{"formula": "TiRuAl2", "sg": "F-43m", "xc": "r2SCAN meta-GGA", "formation energy [eV/atom]": -0.6}
{"formula": "LaPd2Ge2", "sg": "I4/mmm, #139", "xc": "r2SCAN meta-GGA", "volume [Å³/atom]": 19}
{"formula": "Heusler ZrCu2Al", "sg": "Fm-3m, #225", "xc": "DFT-LDA", "calculated band gap [eV]": 0.0}
{"formula": "Ti2AlN", "sg": "P63/mmc, #194", "case": "-0.5% (0001) biaxial strain", "xc": "DFT (PBEsol)", "volume [Å³/atom]": 13}
{"formula": "B2 YMg", "sg": "Pm-3m, #221", "xc": "DFT (PBEsol)", "remark": "without LO-TO splitting", "highest zone-center phonon frequency [cm-1]": 229}
{"formula": "magnesium oxide (MgO)", "sg": "Fm-3m, #225", "case": "3 GPa", "xc": "DFT (PBEsol)", "elastic constant C44 [GPa]": 147.1, "Poisson's ratio (Hill average)": 0.192, "longitudinal speed of sound in a polycrystal [km/s]": 9.747, "transverse speed of sound in a polycrystal [km/s]": 6.021, "elastic Debye temperature [K]": 943.6, "measured": "MgO (Fm-3m) at ambient pressure: C44 148 GPa (single crystal, 293 K, ultrasonic), Debye temperature 946 K (limit as T approaches 0 K); MgO (rock salt, Fm-3m) at ambient pressure: Poisson's ratio 0.18 (293 K), longitudinal speed of sound 9.708 km/s (298 K, Hill average from single-crystal constants, ultrasonic pulse), transverse speed of sound 6.039 km/s (293 K, Hill average of single-crystal constants, resonance)"}
{"formula": "fcc copper", "case": "-2.25% (001) biaxial strain", "xc": "DFT-LDA", "resistivity times mean free path, ρλ (in the basal plane) [10⁻¹⁶ Ω m²]": 6.326, "resistivity times mean free path, ρλ (along c) [10⁻¹⁶ Ω m²]": 6.169, "mean in-plane stress, positive in tension [GPa]": -4.886}
{"formula": "δ-titanium nitride", "case": "uniaxial strain ε = -3.6% along [110]", "xc": "MEAM (force field)", "lowest optical phonon at the zone centre (negative if imaginary) [cm⁻¹]": 516.7}
{"formula": "osmium dioxide (OsO2)", "sg": "P42/mnm, #136", "xc": "DFT-LDA", "density of states within about 0.2 eV of the Fermi level [states/eV per atom]": 0.531}
{"formula": "HgZn2SeTe2", "sg": "I-4m2", "xc": "DFT (PBEsol)", "volume [Å³/atom]": 28}
{"formula": "beta-silver iodide", "sg": "P63mc, #186", "case": "2 GPa", "xc": "DFT (PBEsol)", "remark": "without LO-TO splitting", "highest zone-center phonon frequency [cm-1]": 139, "measured": "AgI (P63mc): highest zone-centre phonon 112 cm⁻¹ (nanostructure, Raman scattering)"}
{"formula": "ferroelectric sodium nitrite", "case": "+1% biaxial strain in (010), no Poisson relaxation", "xc": "DFT (PBEsol)", "mean electron effective mass [m_e]": 2.86}
{"formula": "HfTaN2", "sg": "P-6m2, #187", "xc": "DFT (PBEsol)", "phonon-limited resistivity at 300 K [μΩ cm]": 21}
{"formula": "NaAgBr2", "sg": "P4/mmm, #123", "xc": "r²SCAN+D3(BJ)", "calculated band gap [eV]": 1.6}
{"formula": "TiTaC2", "sg": "P4/mmm", "xc": "r2SCAN meta-GGA", "formation energy [eV/atom]": -1.0}
{"formula": "LiNCO", "sg": "R3m", "xc": "GLLB-SC", "remark": "doubtful", "hole mass (harmonic mean over directions) [m_e]": 2.555}